Computed values

- AlB2-type niobium diboride: DFT-PBEsol near-Fermi-level density of states (DOS, window half-width ≈ 0.2 eV) 0.333 states/eV per atom, average band velocity magnitude at E_F 8.294 10⁵ m/s, G_VRH 219.0 GPa, Young's modulus (Voigt–Reuss–Hill average) 529.2 GPa, C11 617.6 GPa, C12 123.3 GPa; vs observed: Young's modulus = 637 GPa (298 K)
- Ta3MoC2 in P3m1: RPBE near-Fermi-level density of states (DOS, window half-width ≈ 0.2 eV) 0.316 states/eV per atom
- Re₃Os in Pm3̄n, cubic: WC near-Fermi-level density of states (DOS, window half-width ≈ 0.2 eV) 0.801 states/eV per atom
- B2 ScCd: DFT-PBE near-Fermi-level density of states (DOS, window half-width ≈ 0.2 eV) 1.053 states/eV per atom, average band velocity magnitude at E_F 3.313 10⁵ m/s, unscreened plasma energy averaged over polarisation directions 4.161 eV, directionally averaged resistivity–mean free path product 11.28 10⁻¹⁶ Ω m²
- L12 scandium trialuminide, external pressure of 5 GPa: DFT-PBEsol near-Fermi-level density of states (DOS, window half-width ≈ 0.2 eV) 0.292 states/eV per atom, average band velocity magnitude at E_F 8.003 10⁵ m/s, G_VRH 85.63 GPa, Young's modulus (Voigt–Reuss–Hill average) 204.6 GPa, C11 216.6 GPa, C12 59.08 GPa; vs observed: ScAl3 (L1_2, Pm-3m) at ambient pressure: Young's modulus = 166 GPa (298 K); ScAl3 (Pm-3m) at ambient pressure: shear modulus = 68 GPa
- LiIr in P6̄m2, hexagonal: WC near-Fermi-level density of states (DOS, window half-width ≈ 0.2 eV) 0.636 states/eV per atom
- TaNbAl2 in Fm-3m, on the lattice of TaNbMo2: DFT-PBEsol near-Fermi-level density of states (DOS, window half-width ≈ 0.2 eV) 1.023 states/eV per atom, average band velocity magnitude at E_F 4.097 10⁵ m/s, unscreened plasma energy averaged over polarisation directions 5.958 eV, directionally averaged resistivity–mean free path product 6.996 10⁻¹⁶ Ω m²
- PtCu3 in Pm-3m, +1.2% uniaxial strain along [001]: RPBE near-Fermi-level density of states (DOS, window half-width ≈ 0.2 eV) 0.393 states/eV per atom, average band velocity magnitude at E_F 5.780 10⁵ m/s, strain energy 0.540 meV atom⁻¹, σ (uniaxial, tension positive) 0.975 GPa
- Al₂AsP in R3̄m, rhombohedral: DFT-PBE near-Fermi-level density of states (DOS, window half-width ≈ 0.2 eV) 0.319 states/eV per atom, average band velocity magnitude at E_F 7.212 10⁵ m/s, G_VRH 50.63 GPa, Young's modulus (Voigt–Reuss–Hill average) 128.1 GPa, C11 156.0 GPa, C12 57.19 GPa
- antiperovskite Ti₃AlC: optB88-vdW near-Fermi-level density of states (DOS, window half-width ≈ 0.2 eV) 0.604 states/eV per atom
- V₂CN in P6̄m2, hexagonal: DFT-r2SCAN near-Fermi-level density of states (DOS, window half-width ≈ 0.2 eV) 0.548 states/eV per atom, average band velocity magnitude at E_F 4.199 10⁵ m/s, unscreened plasma energy averaged over polarisation directions 5.212 eV, in-plane Drude plasma frequency 3.824 eV, free-carrier plasma energy in the c direction 7.229 eV, directionally averaged resistivity–mean free path product 7.986 10⁻¹⁶ Ω m²
- gamma-VH2 in Fm-3m: DFT-PBEsol near-Fermi-level density of states (DOS, window half-width ≈ 0.2 eV) 0.453 states/eV per atom, average band velocity magnitude at E_F 3.555 10⁵ m/s, unscreened plasma energy averaged over polarisation directions 5.177 eV, directionally averaged resistivity–mean free path product 7.029 10⁻¹⁶ Ω m²
- TaHfC₂ in P4/mmm, tetragonal: DFT-PBE near-Fermi-level density of states (DOS, window half-width ≈ 0.2 eV) 0.265 states/eV per atom, average band velocity magnitude at E_F 8.083 10⁵ m/s
- indium monotelluride-II, external pressure of 8 GPa: DFT-r2SCAN near-Fermi-level density of states (DOS, window half-width ≈ 0.2 eV) 0.400 states/eV per atom, average band velocity magnitude at E_F 11.11 10⁵ m/s, unscreened plasma energy averaged over polarisation directions 7.434 eV, directionally averaged resistivity–mean free path product 11.09 10⁻¹⁶ Ω m²
- gold, +1.5% (110) biaxial strain: DFT-PBEsol near-Fermi-level density of states (DOS, window half-width ≈ 0.2 eV) 0.286 states/eV per atom, average band velocity magnitude at E_F 13.34 10⁵ m/s, unscreened plasma energy averaged over polarisation directions 8.879 eV, directionally averaged resistivity–mean free path product 8.438 10⁻¹⁶ Ω m², average in-plane stress (σ_xx + σ_yy)/2 (tensile > 0) 2.752 GPa; vs observed: unstrained Au (Fm-3m): plasma energy = 9 eV
- discandium carbide in R3̄m, rhombohedral, lattice parameters set to Y₂C values: DFT-PBE near-Fermi-level density of states (DOS, window half-width ≈ 0.2 eV) 1.310 states/eV per atom, average band velocity magnitude at E_F 1.848 10⁵ m/s
- Heusler LiPd₂Ge, -1% uniaxial strain parallel to [001]: DFT-r2SCAN near-Fermi-level density of states (DOS, window half-width ≈ 0.2 eV) 0.412 states/eV per atom, average band velocity magnitude at E_F 7.728 10⁵ m/s, unscreened plasma energy averaged over polarisation directions 7.301 eV, in-plane Drude plasma frequency 7.405 eV, free-carrier plasma energy in the c direction 7.088 eV, directionally averaged resistivity–mean free path product 7.768 10⁻¹⁶ Ω m²
- HfTiC in R3m, rhombohedral: DFT-r2SCAN near-Fermi-level density of states (DOS, window half-width ≈ 0.2 eV) 0.610 states/eV per atom, average band velocity magnitude at E_F 3.251 10⁵ m/s
- MgHg in Pm-3m: DFT-PBEsol near-Fermi-level density of states (DOS, window half-width ≈ 0.2 eV) 0.344 states/eV per atom, average band velocity magnitude at E_F 14.15 10⁵ m/s, G_VRH 14.37 GPa, Young's modulus (Voigt–Reuss–Hill average) 39.72 GPa, C11 64.32 GPa, C12 52.09 GPa
- ScCu₂Ga in Fm3̄m, cubic, lattice parameters set to ScNi₂Ga values: DFT-PBEsol near-Fermi-level density of states (DOS, window half-width ≈ 0.2 eV) 0.320 states/eV per atom, average band velocity magnitude at E_F 6.086 10⁵ m/s, G_VRH 59.77 GPa, Young's modulus (Voigt–Reuss–Hill average) 159.8 GPa, C11 203.7 GPa, C12 142.9 GPa
- tantalum carbide in P6̄2m, hexagonal: MS2 near-Fermi-level density of states (DOS, window half-width ≈ 0.2 eV) 0.619 states/eV per atom
- MgSr in Pm-3m: DFT-r2SCAN near-Fermi-level density of states (DOS, window half-width ≈ 0.2 eV) 0.845 states/eV per atom, average band velocity magnitude at E_F 5.215 10⁵ m/s
- CoPtNiAl₃ in P4mm, tetragonal: DFT-PBE near-Fermi-level density of states (DOS, window half-width ≈ 0.2 eV) 0.473 states/eV per atom
- LuAuGe in P6₃mc, hexagonal, external pressure of 4 GPa: revPBE (remark: doubtful) near-Fermi-level density of states (DOS, window half-width ≈ 0.2 eV) 0.137 states/eV per atom
- AlCu₂ in I4/mmm, tetragonal: DFT (LDA) near-Fermi-level density of states (DOS, window half-width ≈ 0.2 eV) 0.234 states/eV per atom, average band velocity magnitude at E_F 10.44 10⁵ m/s
- HfNbC₂ in P4/mmm, tetragonal: DFT-r2SCAN near-Fermi-level density of states (DOS, window half-width ≈ 0.2 eV) 0.281 states/eV per atom, average band velocity magnitude at E_F 7.521 10⁵ m/s, G_VRH 206.8 GPa, Young's modulus (Voigt–Reuss–Hill average) 497.2 GPa, C11 542.6 GPa, C12 165.6 GPa
- Cu2Al3 in P-3m1, +2% biaxial strain in the (0001) plane: DFT-PBEsol near-Fermi-level density of states (DOS, window half-width ≈ 0.2 eV) 0.282 states/eV per atom, unscreened plasma energy averaged over polarisation directions 6.086 eV, in-plane Drude plasma frequency 6.364 eV, free-carrier plasma energy in the c direction 5.489 eV, directionally averaged resistivity–mean free path product 12.58 10⁻¹⁶ Ω m², basal-plane ρλ 11.62 10⁻¹⁶ Ω m²
- LaAg in Pm-3m: WC near-Fermi-level density of states (DOS, window half-width ≈ 0.2 eV) 1.078 states/eV per atom, average band velocity magnitude at E_F 4.654 10⁵ m/s
- YAg in Pm3̄m, cubic, lattice parameters set to YIn values: DFT-PBEsol near-Fermi-level density of states (DOS, window half-width ≈ 0.2 eV) 0.674 states/eV per atom, average band velocity magnitude at E_F 5.264 10⁵ m/s
- Ta₃Ag in Pm3̄m, cubic: DFT-PBEsol near-Fermi-level density of states (DOS, window half-width ≈ 0.2 eV) 1.157 states/eV per atom, average band velocity magnitude at E_F 3.788 10⁵ m/s, unscreened plasma energy averaged over polarisation directions 5.869 eV, directionally averaged resistivity–mean free path product 6.635 10⁻¹⁶ Ω m²
- TiAgIr₂ in P4/mmm, tetragonal: DFT-r2SCAN near-Fermi-level density of states (DOS, window half-width ≈ 0.2 eV) 0.778 states/eV per atom, average band velocity magnitude at E_F 3.129 10⁵ m/s, G_VRH 112.7 GPa, Young's modulus (Voigt–Reuss–Hill average) 293.0 GPa, C11 357.4 GPa, C12 175.7 GPa
- ruthenium dioxide in P4₂/mnm, tetragonal, +3% (001) biaxial strain: DFT-PBE near-Fermi-level density of states (DOS, window half-width ≈ 0.2 eV) 0.765 states/eV per atom, strain energy 21.97 meV atom⁻¹, average in-plane stress (σ_xx + σ_yy)/2 (tensile > 0) 10.03 GPa